First-principles data

LDA+U predicts that the (001) surface of InCrO3 [Pnma] (5.2 Å film) (remark: not the ground state) has a largest spin moment on one atom of 2.826 μB.
DFT (PBEsol) gives monoclinic Na₃FeF₆ a largest spin moment on one atom of 4.038 μB.
HISS predicts that the (110) surface of SrLaCoH6 [F-43m] (7.7 Å film) has a largest spin moment on one atom of 1.457 μB.
DFT (PBEsol) predicts that a neutral Al vacancy defect (site 1 of 4) in ScAlN₂ [Pm] (supercell size: 32 atoms) has a largest spin moment on one atom of 0.434 μB.
r2SCAN meta-GGA gives RbCaVCl₆ [P312] (remark: doubtful: the run may have ended in a false, metastable or unconverged electronic or spin state) a largest spin moment on one atom of 1.916 μB.
rVV10 predicts that HfVSnS₆ [Cm] has a largest spin moment on one atom of 0.971 μB.
HSE06 hybrid DFT gives HfTi₃Cr₃N₇ [I4mm] (remark: not the ground state) a largest spin moment on one atom of 2.603 μB.
Experimentally, LiMnO2 (Pmmn) has an ordered moment of 3.69 μB (for Mn, at 11 K, by neutron diffraction, on a powder). PBEsol+SOC gives LiMnO₂ [Fddd] a largest spin moment on one atom of 3.442 μB and a largest orbital moment on one atom, in size of 0.001 μB.
DFT (PBEsol) predicts that the (110) triclinic CuWO₄ surface [P1̄] (slab thickness = 10.3 Å) (remark: not the ground state) has a largest spin moment on one atom of 0.634 μB, a density of states within about 0.2 eV of the Fermi level of 0.358 states/eV per atom and a spin polarisation near the Fermi level of -13.72 %.
DFT (PBEsol) gives the (010) surface of EuH2 [Pnma] (7.3 Å film) a largest spin moment on one atom of 6.650 μB.
r2SCAN meta-GGA gives Cr₂FeAl [F4̄3m] (remark: doubtful) a largest spin moment on one atom of 2.887 μB.
DFT (PBEsol) gives CaCuW2O8 [P-1] a largest spin moment on one atom of 0.597 μB.
HSE06+D3(BJ) predicts that a 2D sheet of PuBr₃ [Cmcm] (thickness 1 layer) has a largest spin moment on one atom of 4.811 μB.
r²SCAN+rVV10 predicts that the (101̄0) RbNiBr₃ surface [P6₃/mmc] (slab thickness = 18.8 Å) (remark: not the ground state) has a largest spin moment on one atom of 1.543 μB.
DD-r²SCANH predicts that a neutral K interstitial in KSe [P-62m] (36-atom cell) has a largest spin moment on one atom of 0.101 μB.
r²SCAN+rVV10 predicts that NiGaAlO4 [Imma] (remark: not the ground state) has a largest spin moment on one atom of 1.658 μB.